{"compound": "NaSbTeSe", "space_group": "R3m", "method": "r²SCAN+rVV10, harmonic", "r2SCAN wavenumber of the lowest Γ-point optical phonon (negative when imaginary) [cm-1]": 61, "maximum Γ-point phonon frequency ω_max (r²SCAN, no non-analytic term correction) [cm-1]": 181, "r2SCAN minimum phonon frequency ω_min over cell-doubling modes (< 0 if imaginary) [cm-1]": 33, "largest-magnitude imaginary frequency in the r2SCAN phonon spectrum (shown as negative, 0 if none) [cm-1]": 0, "highest frequency in the r²SCAN phonon dispersion [cm-1]": 196, "r²SCAN mean phonon frequency [cm-1]": 106}
{"compound": "Zn2Se2·5H2O", "space_group": "C2", "method": "r²SCAN+D4, harmonic", "r2SCAN wavenumber of the lowest Γ-point optical phonon (negative when imaginary) [cm-1]": 62, "maximum Γ-point phonon frequency ω_max (r²SCAN, no non-analytic term correction) [cm-1]": 3594, "r2SCAN minimum phonon frequency ω_min over cell-doubling modes (< 0 if imaginary) [cm-1]": 21, "largest-magnitude imaginary frequency in the r2SCAN phonon spectrum (shown as negative, 0 if none) [cm-1]": 0, "highest frequency in the r²SCAN phonon dispersion [cm-1]": 3616, "r²SCAN mean phonon frequency [cm-1]": 1015}
{"compound": "elpasolite Rb2KGaF6", "space_group": "Fm-3m", "method": "r²SCAN, harmonic", "r2SCAN wavenumber of the lowest Γ-point optical phonon (negative when imaginary) [cm-1]": -40, "maximum Γ-point phonon frequency ω_max (r²SCAN, no non-analytic term correction) [cm-1]": 550, "r2SCAN minimum phonon frequency ω_min over cell-doubling modes (< 0 if imaginary) [cm-1]": -34, "largest-magnitude imaginary frequency in the r2SCAN phonon spectrum (shown as negative, 0 if none) [cm-1]": -40, "highest frequency in the r²SCAN phonon dispersion [cm-1]": 550}
{"compound": "Sr(OH)F", "space_group": "Cm", "method": "r²SCAN+rVV10, harmonic", "r2SCAN wavenumber of the lowest Γ-point optical phonon (negative when imaginary) [cm-1]": 46, "maximum Γ-point phonon frequency ω_max (r²SCAN, no non-analytic term correction) [cm-1]": 3851, "r2SCAN minimum phonon frequency ω_min over cell-doubling modes (< 0 if imaginary) [cm-1]": -47, "largest-magnitude imaginary frequency in the r2SCAN phonon spectrum (shown as negative, 0 if none) [cm-1]": -47, "highest frequency in the r²SCAN phonon dispersion [cm-1]": 3852}
{"compound": "Al(OH)3", "space_group": "R3c", "method": "r²SCAN+D4, harmonic", "r2SCAN wavenumber of the lowest Γ-point optical phonon (negative when imaginary) [cm-1]": 114, "maximum Γ-point phonon frequency ω_max (r²SCAN, no non-analytic term correction) [cm-1]": 3613, "r2SCAN minimum phonon frequency ω_min over cell-doubling modes (< 0 if imaginary) [cm-1]": 139, "largest-magnitude imaginary frequency in the r2SCAN phonon spectrum (shown as negative, 0 if none) [cm-1]": 0, "highest frequency in the r²SCAN phonon dispersion [cm-1]": 3630, "r²SCAN mean phonon frequency [cm-1]": 1002, "experiment": "Al(OH)3 (gibbsite, P21/c): highest zone-centre phonon = 3620 cm⁻¹ (powder, infrared spectroscopy)"}
{"compound": "Ni5SiSe2", "space_group": "I4/mmm", "method": "r²SCAN+rVV10, harmonic", "r2SCAN wavenumber of the lowest Γ-point optical phonon (negative when imaginary) [cm-1]": 95, "maximum Γ-point phonon frequency ω_max (r²SCAN, no non-analytic term correction) [cm-1]": 336, "r2SCAN minimum phonon frequency ω_min over cell-doubling modes (< 0 if imaginary) [cm-1]": 28, "largest-magnitude imaginary frequency in the r2SCAN phonon spectrum (shown as negative, 0 if none) [cm-1]": 0, "highest frequency in the r²SCAN phonon dispersion [cm-1]": 367, "r²SCAN mean phonon frequency [cm-1]": 212}
{"compound": "RbAuSe", "space_group": "Cmcm", "system": "element: Rb", "method": "r²SCAN+rVV10, harmonic", "r2SCAN wavenumber of the lowest Γ-point optical phonon (negative when imaginary) [cm-1]": 19, "maximum Γ-point phonon frequency ω_max (r²SCAN, no non-analytic term correction) [cm-1]": 235, "r2SCAN minimum phonon frequency ω_min over cell-doubling modes (< 0 if imaginary) [cm-1]": -4, "highest frequency in the r²SCAN phonon dispersion [cm-1]": 243}
{"compound": "Li2Ti2WOF14", "space_group": "I41/a", "method": "r²SCAN+rVV10, harmonic", "r2SCAN wavenumber of the lowest Γ-point optical phonon (negative when imaginary) [cm-1]": 42, "maximum Γ-point phonon frequency ω_max (r²SCAN, no non-analytic term correction) [cm-1]": 1010, "r2SCAN minimum phonon frequency ω_min over cell-doubling modes (< 0 if imaginary) [cm-1]": 19, "largest-magnitude imaginary frequency in the r2SCAN phonon spectrum (shown as negative, 0 if none) [cm-1]": 0, "highest frequency in the r²SCAN phonon dispersion [cm-1]": 1029, "r²SCAN mean phonon frequency [cm-1]": 329}
{"compound": "Fr2PdBr4", "space_group": "I4/mmm", "method": "r²SCAN+rVV10, harmonic", "r2SCAN wavenumber of the lowest Γ-point optical phonon (negative when imaginary) [cm-1]": 14, "maximum Γ-point phonon frequency ω_max (r²SCAN, no non-analytic term correction) [cm-1]": 242, "r2SCAN minimum phonon frequency ω_min over cell-doubling modes (< 0 if imaginary) [cm-1]": 15, "largest-magnitude imaginary frequency in the r2SCAN phonon spectrum (shown as negative, 0 if none) [cm-1]": 0, "highest frequency in the r²SCAN phonon dispersion [cm-1]": 247, "r²SCAN mean phonon frequency [cm-1]": 92}
{"compound": "Ti4Ga3", "space_group": "P6/mmm", "method": "r²SCAN, harmonic", "r2SCAN wavenumber of the lowest Γ-point optical phonon (negative when imaginary) [cm-1]": 130, "maximum Γ-point phonon frequency ω_max (r²SCAN, no non-analytic term correction) [cm-1]": 336, "r2SCAN minimum phonon frequency ω_min over cell-doubling modes (< 0 if imaginary) [cm-1]": 102, "largest-magnitude imaginary frequency in the r2SCAN phonon spectrum (shown as negative, 0 if none) [cm-1]": 0, "highest frequency in the r²SCAN phonon dispersion [cm-1]": 339, "r²SCAN mean phonon frequency [cm-1]": 204}
{"compound": "elpasolite Cs2NaYBr6", "method": "r²SCAN+rVV10, harmonic", "r2SCAN wavenumber of the lowest Γ-point optical phonon (negative when imaginary) [cm-1]": -13, "maximum Γ-point phonon frequency ω_max (r²SCAN, no non-analytic term correction) [cm-1]": 207, "r2SCAN minimum phonon frequency ω_min over cell-doubling modes (< 0 if imaginary) [cm-1]": -10, "largest-magnitude imaginary frequency in the r2SCAN phonon spectrum (shown as negative, 0 if none) [cm-1]": -13, "highest frequency in the r²SCAN phonon dispersion [cm-1]": 237, "r2SCAN octahedral tilt mode frequency (negative if imaginary) [cm-1]": -13}
{"compound": "Th(BH4)4", "space_group": "I-42m", "method": "r²SCAN+rVV10, harmonic", "r2SCAN wavenumber of the lowest Γ-point optical phonon (negative when imaginary) [cm-1]": 132, "maximum Γ-point phonon frequency ω_max (r²SCAN, no non-analytic term correction) [cm-1]": 2534, "r2SCAN minimum phonon frequency ω_min over cell-doubling modes (< 0 if imaginary) [cm-1]": 62, "largest-magnitude imaginary frequency in the r2SCAN phonon spectrum (shown as negative, 0 if none) [cm-1]": 0, "highest frequency in the r²SCAN phonon dispersion [cm-1]": 2539, "r²SCAN mean phonon frequency [cm-1]": 1140}
{"compound": "Ba2SrI6", "space_group": "P-3", "method": "r²SCAN, harmonic", "r2SCAN wavenumber of the lowest Γ-point optical phonon (negative when imaginary) [cm-1]": 30, "maximum Γ-point phonon frequency ω_max (r²SCAN, no non-analytic term correction) [cm-1]": 112, "r2SCAN minimum phonon frequency ω_min over cell-doubling modes (< 0 if imaginary) [cm-1]": 27, "largest-magnitude imaginary frequency in the r2SCAN phonon spectrum (shown as negative, 0 if none) [cm-1]": 0, "highest frequency in the r²SCAN phonon dispersion [cm-1]": 137, "r²SCAN mean phonon frequency [cm-1]": 70}
{"compound": "Pd3Ge", "space_group": "I4/mcm", "method": "r²SCAN, harmonic", "r2SCAN wavenumber of the lowest Γ-point optical phonon (negative when imaginary) [cm-1]": 22, "maximum Γ-point phonon frequency ω_max (r²SCAN, no non-analytic term correction) [cm-1]": 253, "r2SCAN minimum phonon frequency ω_min over cell-doubling modes (< 0 if imaginary) [cm-1]": 29, "largest-magnitude imaginary frequency in the r2SCAN phonon spectrum (shown as negative, 0 if none) [cm-1]": 0, "highest frequency in the r²SCAN phonon dispersion [cm-1]": 253, "r²SCAN mean phonon frequency [cm-1]": 137}
{"compound": "double perovskite Ba2ScNbO6", "space_group": "Fm-3m", "method": "r²SCAN, harmonic", "r2SCAN wavenumber of the lowest Γ-point optical phonon (negative when imaginary) [cm-1]": 109, "maximum Γ-point phonon frequency ω_max (r²SCAN, no non-analytic term correction) [cm-1]": 794, "r2SCAN minimum phonon frequency ω_min over cell-doubling modes (< 0 if imaginary) [cm-1]": 89, "largest-magnitude imaginary frequency in the r2SCAN phonon spectrum (shown as negative, 0 if none) [cm-1]": 0, "highest frequency in the r²SCAN phonon dispersion [cm-1]": 794, "r²SCAN mean phonon frequency [cm-1]": 300}
{"compound": "LiNbN2", "space_group": "Fdd2", "method": "r²SCAN, harmonic", "r2SCAN wavenumber of the lowest Γ-point optical phonon (negative when imaginary) [cm-1]": -62, "maximum Γ-point phonon frequency ω_max (r²SCAN, no non-analytic term correction) [cm-1]": 656, "r2SCAN minimum phonon frequency ω_min over cell-doubling modes (< 0 if imaginary) [cm-1]": 9, "largest-magnitude imaginary frequency in the r2SCAN phonon spectrum (shown as negative, 0 if none) [cm-1]": -62, "highest frequency in the r²SCAN phonon dispersion [cm-1]": 836}
{"compound": "half-Heusler HfIrSb", "method": "r²SCAN, harmonic", "r2SCAN wavenumber of the lowest Γ-point optical phonon (negative when imaginary) [cm-1]": 163, "maximum Γ-point phonon frequency ω_max (r²SCAN, no non-analytic term correction) [cm-1]": 175, "r2SCAN minimum phonon frequency ω_min over cell-doubling modes (< 0 if imaginary) [cm-1]": 86, "largest-magnitude imaginary frequency in the r2SCAN phonon spectrum (shown as negative, 0 if none) [cm-1]": 0, "highest frequency in the r²SCAN phonon dispersion [cm-1]": 207, "r²SCAN mean phonon frequency [cm-1]": 144}
{"compound": "ordered Cs0.2K0.8Cl", "space_group": "Pmmn", "method": "r²SCAN+rVV10, harmonic", "r2SCAN wavenumber of the lowest Γ-point optical phonon (negative when imaginary) [cm-1]": 15, "maximum Γ-point phonon frequency ω_max (r²SCAN, no non-analytic term correction) [cm-1]": 208, "r2SCAN minimum phonon frequency ω_min over cell-doubling modes (< 0 if imaginary) [cm-1]": 10, "largest-magnitude imaginary frequency in the r2SCAN phonon spectrum (shown as negative, 0 if none) [cm-1]": 0, "highest frequency in the r²SCAN phonon dispersion [cm-1]": 216, "r²SCAN mean phonon frequency [cm-1]": 113}
{"compound": "K2HfS3", "space_group": "P63/mcm", "method": "r²SCAN+rVV10, harmonic", "r2SCAN wavenumber of the lowest Γ-point optical phonon (negative when imaginary) [cm-1]": 46, "maximum Γ-point phonon frequency ω_max (r²SCAN, no non-analytic term correction) [cm-1]": 359, "r2SCAN minimum phonon frequency ω_min over cell-doubling modes (< 0 if imaginary) [cm-1]": 36, "largest-magnitude imaginary frequency in the r2SCAN phonon spectrum (shown as negative, 0 if none) [cm-1]": 0, "highest frequency in the r²SCAN phonon dispersion [cm-1]": 362, "r²SCAN mean phonon frequency [cm-1]": 172}
{"compound": "KAgZnF4", "space_group": "I4mm", "method": "r²SCAN, harmonic", "r2SCAN wavenumber of the lowest Γ-point optical phonon (negative when imaginary) [cm-1]": -21, "maximum Γ-point phonon frequency ω_max (r²SCAN, no non-analytic term correction) [cm-1]": 469, "r2SCAN minimum phonon frequency ω_min over cell-doubling modes (< 0 if imaginary) [cm-1]": -74, "largest-magnitude imaginary frequency in the r2SCAN phonon spectrum (shown as negative, 0 if none) [cm-1]": -74, "highest frequency in the r²SCAN phonon dispersion [cm-1]": 539}
{"compound": "TlIF6", "space_group": "R3", "method": "r²SCAN, harmonic", "r2SCAN wavenumber of the lowest Γ-point optical phonon (negative when imaginary) [cm-1]": 46, "maximum Γ-point phonon frequency ω_max (r²SCAN, no non-analytic term correction) [cm-1]": 590, "r2SCAN minimum phonon frequency ω_min over cell-doubling modes (< 0 if imaginary) [cm-1]": -12, "largest-magnitude imaginary frequency in the r2SCAN phonon spectrum (shown as negative, 0 if none) [cm-1]": -12, "highest frequency in the r²SCAN phonon dispersion [cm-1]": 614}
{"compound": "Cs4KBr5", "space_group": "R-3m", "method": "r²SCAN+rVV10, harmonic", "r2SCAN wavenumber of the lowest Γ-point optical phonon (negative when imaginary) [cm-1]": 27, "maximum Γ-point phonon frequency ω_max (r²SCAN, no non-analytic term correction) [cm-1]": 134, "r2SCAN minimum phonon frequency ω_min over cell-doubling modes (< 0 if imaginary) [cm-1]": 14, "largest-magnitude imaginary frequency in the r2SCAN phonon spectrum (shown as negative, 0 if none) [cm-1]": 0, "highest frequency in the r²SCAN phonon dispersion [cm-1]": 140, "r²SCAN mean phonon frequency [cm-1]": 68}
{"compound": "BC2P", "space_group": "I-42d", "method": "r²SCAN, harmonic", "r2SCAN wavenumber of the lowest Γ-point optical phonon (negative when imaginary) [cm-1]": 474, "maximum Γ-point phonon frequency ω_max (r²SCAN, no non-analytic term correction) [cm-1]": 996, "r2SCAN minimum phonon frequency ω_min over cell-doubling modes (< 0 if imaginary) [cm-1]": 325, "largest-magnitude imaginary frequency in the r2SCAN phonon spectrum (shown as negative, 0 if none) [cm-1]": 0, "highest frequency in the r²SCAN phonon dispersion [cm-1]": 1083, "r²SCAN mean phonon frequency [cm-1]": 715}
{"compound": "ThNI", "space_group": "P4/nmm", "method": "r²SCAN+rVV10, harmonic", "r2SCAN wavenumber of the lowest Γ-point optical phonon (negative when imaginary) [cm-1]": 63, "maximum Γ-point phonon frequency ω_max (r²SCAN, no non-analytic term correction) [cm-1]": 571, "r2SCAN minimum phonon frequency ω_min over cell-doubling modes (< 0 if imaginary) [cm-1]": 17, "largest-magnitude imaginary frequency in the r2SCAN phonon spectrum (shown as negative, 0 if none) [cm-1]": 0, "highest frequency in the r²SCAN phonon dispersion [cm-1]": 662, "r²SCAN mean phonon frequency [cm-1]": 225}
{"compound": "tetragonal TlReO4", "method": "r²SCAN, harmonic", "r2SCAN wavenumber of the lowest Γ-point optical phonon (negative when imaginary) [cm-1]": 39, "maximum Γ-point phonon frequency ω_max (r²SCAN, no non-analytic term correction) [cm-1]": 987, "r2SCAN minimum phonon frequency ω_min over cell-doubling modes (< 0 if imaginary) [cm-1]": 23, "largest-magnitude imaginary frequency in the r2SCAN phonon spectrum (shown as negative, 0 if none) [cm-1]": 0, "highest frequency in the r²SCAN phonon dispersion [cm-1]": 989, "r²SCAN mean phonon frequency [cm-1]": 333}
{"compound": "KBeH3", "space_group": "R3m", "method": "r²SCAN, harmonic", "r2SCAN wavenumber of the lowest Γ-point optical phonon (negative when imaginary) [cm-1]": 170, "maximum Γ-point phonon frequency ω_max (r²SCAN, no non-analytic term correction) [cm-1]": 1794, "r2SCAN minimum phonon frequency ω_min over cell-doubling modes (< 0 if imaginary) [cm-1]": 62, "largest-magnitude imaginary frequency in the r2SCAN phonon spectrum (shown as negative, 0 if none) [cm-1]": 0, "highest frequency in the r²SCAN phonon dispersion [cm-1]": 1870, "r²SCAN mean phonon frequency [cm-1]": 686}
{"compound": "Ni2Si", "space_group": "P-62m", "method": "r²SCAN, harmonic", "r2SCAN wavenumber of the lowest Γ-point optical phonon (negative when imaginary) [cm-1]": 150, "maximum Γ-point phonon frequency ω_max (r²SCAN, no non-analytic term correction) [cm-1]": 412, "r2SCAN minimum phonon frequency ω_min over cell-doubling modes (< 0 if imaginary) [cm-1]": 91, "largest-magnitude imaginary frequency in the r2SCAN phonon spectrum (shown as negative, 0 if none) [cm-1]": 0, "highest frequency in the r²SCAN phonon dispersion [cm-1]": 429, "r²SCAN mean phonon frequency [cm-1]": 242}
{"compound": "LuAgSe2", "space_group": "P-3m1", "method": "r²SCAN+rVV10, harmonic", "r2SCAN wavenumber of the lowest Γ-point optical phonon (negative when imaginary) [cm-1]": 46, "maximum Γ-point phonon frequency ω_max (r²SCAN, no non-analytic term correction) [cm-1]": 178, "r2SCAN minimum phonon frequency ω_min over cell-doubling modes (< 0 if imaginary) [cm-1]": 25, "largest-magnitude imaginary frequency in the r2SCAN phonon spectrum (shown as negative, 0 if none) [cm-1]": 0, "highest frequency in the r²SCAN phonon dispersion [cm-1]": 206, "r²SCAN mean phonon frequency [cm-1]": 111}
{"compound": "Ti2Os", "space_group": "I4/mmm", "method": "r²SCAN+rVV10, harmonic", "r2SCAN wavenumber of the lowest Γ-point optical phonon (negative when imaginary) [cm-1]": 211, "maximum Γ-point phonon frequency ω_max (r²SCAN, no non-analytic term correction) [cm-1]": 360, "r2SCAN minimum phonon frequency ω_min over cell-doubling modes (< 0 if imaginary) [cm-1]": 93, "largest-magnitude imaginary frequency in the r2SCAN phonon spectrum (shown as negative, 0 if none) [cm-1]": 0, "highest frequency in the r²SCAN phonon dispersion [cm-1]": 360, "r²SCAN mean phonon frequency [cm-1]": 205}
{"compound": "GeTe", "space_group": "P63/mmc", "method": "r²SCAN+D4, harmonic", "r2SCAN wavenumber of the lowest Γ-point optical phonon (negative when imaginary) [cm-1]": -101, "maximum Γ-point phonon frequency ω_max (r²SCAN, no non-analytic term correction) [cm-1]": 178, "r2SCAN minimum phonon frequency ω_min over cell-doubling modes (< 0 if imaginary) [cm-1]": -83, "largest-magnitude imaginary frequency in the r2SCAN phonon spectrum (shown as negative, 0 if none) [cm-1]": -101, "highest frequency in the r²SCAN phonon dispersion [cm-1]": 185, "experiment": "GeTe (rhombohedral, R3m): highest zone-centre phonon = 122 cm⁻¹ (A1 mode, Raman)"}
{"compound": "Ba3Lu2O6", "space_group": "R-3c", "system": "element: Lu", "method": "r²SCAN, harmonic", "r2SCAN wavenumber of the lowest Γ-point optical phonon (negative when imaginary) [cm-1]": 69, "maximum Γ-point phonon frequency ω_max (r²SCAN, no non-analytic term correction) [cm-1]": 578, "r2SCAN minimum phonon frequency ω_min over cell-doubling modes (< 0 if imaginary) [cm-1]": 48, "largest-magnitude imaginary frequency in the r2SCAN phonon spectrum (shown as negative, 0 if none) [cm-1]": 0, "highest frequency in the r²SCAN phonon dispersion [cm-1]": 591, "r²SCAN mean phonon frequency [cm-1]": 234}
{"compound": "LaSbBr6", "space_group": "P3", "method": "r²SCAN, harmonic", "r2SCAN wavenumber of the lowest Γ-point optical phonon (negative when imaginary) [cm-1]": 39, "maximum Γ-point phonon frequency ω_max (r²SCAN, no non-analytic term correction) [cm-1]": 210, "r2SCAN minimum phonon frequency ω_min over cell-doubling modes (< 0 if imaginary) [cm-1]": 17, "largest-magnitude imaginary frequency in the r2SCAN phonon spectrum (shown as negative, 0 if none) [cm-1]": 0, "highest frequency in the r²SCAN phonon dispersion [cm-1]": 228, "r²SCAN mean phonon frequency [cm-1]": 100}